Calculated properties

With DFT-PBEsol, we obtain for GaB3P4 in #215 a volume per atom of 13.5 A^3/atom.
In the lab, Pt (Fm-3m) shows a volume of 15.09 Å³/atom (diffraction). With DFT-PBEsol, we obtain for Pt (platinum) a volume per atom of 15.1 A^3/atom.